At the SevenNet-l3i5 (machine-learned potential) level, Ba3Ti2SnO9 (space group Amm2) (+2.4% uniaxial strain along [001]) shows an atomic volume of 13.9 Å3/atom. At the GGA-PBE level, SnSiGeO6 (space group P1) (-4.5% biaxial strain in the (001) plane) shows an atomic volume of 14.2 Å3/atom. When CdS (F-43m) is measured, the volume is 24.81 Å³/atom (diffraction). At the PBEsol+U level, zincblende CdS shows an atomic volume of 24.8 Å3/atom. According to GGA-PBE, KAlZr2O6 (space group #38) has an atomic volume of 18.6 Å3/atom.